DFT results

| Crystal | Symmetry | Case | Functional | Remark | Result | measured |
|---|---|---|---|---|---|---|
| ordered FeGe₀.₅Si₀.₅ | Pmn2₁, orthorhombic | - | PBEsol | - | formation energy -0.3 eV/atom | - |
| Cd₃SSeTe (0 1 0) | Imm2, orthorhombic | 8.9 Å film | PBE | - | mean distance to the nearest neighbour 2.616 Å; distance between the film's outermost nuclei 7.216 Å; shortest distance between two atoms 2.506 Å | - |
| CsCl-type CsI (1 1 0) | Pm-3m, cubic | 6.6 Å film | PBE | - | electron affinity 1.6 eV | CsI (Pm-3m): electron affinity 0.1 eV |
| NbW3S2Se6 | P3m1 | Te substituting for Se (site 1 of 6), 1 in 18 | rev-vdW-DF2 | - | density of states within about 0.4 eV of the Fermi level 0.265 states/eV per atom | - |
| ordered Zn₀.₅Cd₀.₅O (1 1 0) | P4/mmm, tetragonal | 9.0 Å film | PBEsol | - | surface energy 0.5 J/m2 | - |
| PtGe4 | P4/nbm | (101) surface, 5.7 Å film | PBE | - | work function 4.3 eV | - |
| hcp Ru | P63/mmc | (10-10) surface, 11.7 Å film | PBE+rVV10L | doubtful: it includes the strain energy of another functional's geometry | surface energy 3.4 J/m2 | - |
| ordered NbAs₀.₇₅P₀.₂₅ | Cm, monoclinic | Se replacing P (Se_P), 1 in 6 | r2SCAN | - | lattice constant a 12.19 Å; lattice constant b 3.441 Å; lattice constant c 6.854 Å; mean distance from the doped site to its 6 nearest neighbours 2.617 Å; change in volume per atom 0.438 % | - |
| Mo (1 1 0) | Im-3m, cubic | 17.9 Å film | MEAM (force field) | - | surface energy 2.8 J/m2 | Mo (Im-3m): mean surface energy 2.6 J/m² |
| ordered Hf₀.₅Ti₀.₅C | R-3m, rhombohedral | - | r2SCAN | - | density of states within about 0.4 eV of the Fermi level 0.136 states/eV per atom | - |
| Al₉NbTaTi | Fmm2, orthorhombic | neutral vacancy on the Al sublattice (V_Al) (next to 8 Al, 1 Nb, 2 Ta and 1 Ti), 36-atom cell, from the pure elements | r2SCAN | - | formation energy 2.5 eV | - |
| PdSn₄ | Ccce, orthorhombic | - | PBEsol | - | formation energy -0.3 eV/atom | formation enthalpy -135 kJ/mol |
| ordered Cd₀.₇₅Zn₀.₂₅S | P-43m, cubic | neutral vacancy on the Zn sublattice (V_Zn), 32-atom cell, from the pure elements | r2SCAN | - | formation energy 4.8 eV | - |
| ordered Zr₀.₅Ti₀.₅O₂ (1 0 0) | Pmma, orthorhombic | 5.8 Å film | HSE06 | - | theoretical band gap 3.8 eV | bulk Zr0.5Ti0.5O2 (alloy, Pbcn): band gap 3.65 eV (diffuse reflectance at room temperature) |
| ordered In₀.₅Al₀.₅P (11-20) | P3m1, trigonal | 14.0 Å film | PET-OMat-S (machine-learned potential) | - | surface energy 0.6 J/m2 | - |
| Li3As | Pm-3m | (111) surface, 4.5 Å film | PBE | doubtful: it includes the strain energy of another functional's geometry | surface energy 0.4 J/m2 | - |
| MgN₂Si (11-20) | P3m1, trigonal | 4.7 Å film | PBE0@PBE | - | theoretical smallest direct gap 3.538 eV | MgN2Si (Pna21): smallest direct gap 6.35 eV (film, optical transmittance) |
| ordered Mg₀.₇₅Zn₀.₂₅Te | P-43m, cubic | Al replacing Mg (Al_Mg), 1 in 12 | RPBE | doubtful | net spin moment of the cell 0.092 μB; largest spin moment on one atom 0.014 μB | - |
| CoFe (0 1 0) | P2₁/m, monoclinic | 7.9 Å film | PBEsol | - | work function 5.0 eV | - |
| ordered In₀.₈Al₀.₂P₀.₈As₀.₂ (11-20) | R3m, rhombohedral | 6.2 Å film | PBE | doubtful: it includes the strain energy of another functional's geometry | surface energy 0.6 J/m2 | - |
| FeRbS₂ | C2/c, monoclinic | - | PBEsol | - | volume 24 Å³/atom | - |
| N₃TaW₂ | P-6m2, hexagonal | S replacing N (S_N) (next to 6 W), 1 in 12 | LAK | - | density of states within about 0.4 eV of the Fermi level 0.378 states/eV per atom | - |
| ZrSn2S3Se3 | Cm | - | MACE-MPA-0+D3(BJ) (machine-learned potential) | - | formation energy -0.8 eV/atom | - |
| GeO₄Pb | - | slab cut parallel to the (010) plane, about 10 Å thick ({110} on the underlying tetragonal axes) | PBE | - | ionization energy 7.1 eV | - |
| Ge₂Si | Cm, monoclinic | neutral Si-on-Ge antisite (Si_Ge) (next to 4 Ge), 30-atom cell, Ge-rich | PBE | - | formation energy 0.0 eV | - |
| BNi₄Y | P6/mmm, hexagonal | - | PBEsol | - | lattice constant a 4.915 Å; lattice constant c 6.868 Å; density 7.731 g/cm³; mean distance to the nearest neighbour 2.228 Å; mean distance from Ni to its 2 nearest neighbours 2.127 Å | - |
| ordered InSe₀.₇₅S₀.₂₅ | Cm, monoclinic | two-dimensional structure, 1 layer | PBE+D3(BJ) | doubtful | ionization energy 6.0 eV | - |
| ordered Al₀.₇₅Ga₀.₂₅Sb | P-43m, cubic | - | LAK | - | energy of mixing from GaSb and AlSb in the F-43m structure 1.794 meV/atom | - |
| ordered Bi₂Te₀.₅Se₀.₅ | P-3m1, trigonal | - | GFN1-xTB (tight binding) | doubtful: it relaxed to a cell whose proportions differ from the given one's by over 8% | elastic constant C11 94.44 GPa; elastic constant C12 74.76 GPa; elastic constant C13 79.57 GPa; elastic constant C33 106.4 GPa; elastic constant C44 -48.68 GPa | - |
| NiPd | C2/m, monoclinic | - | PBEsol | - | theoretical band gap 0.0 eV | - |
| beta-Ga₂Se₃ (0 1 0) | - | 11.7 Å film | PBE | doubtful: it includes the strain energy of another functional's geometry | surface energy 0.3 J/m2 | - |
| OSn | Pmmn, orthorhombic | Ga replacing Sn (Ga_Sn), under -1.6% of biaxial strain in the (100) plane, 12.5% Ga | rev-vdW-DF2 | - | density of states within about 0.4 eV of the Fermi level 0.127 states/eV per atom | - |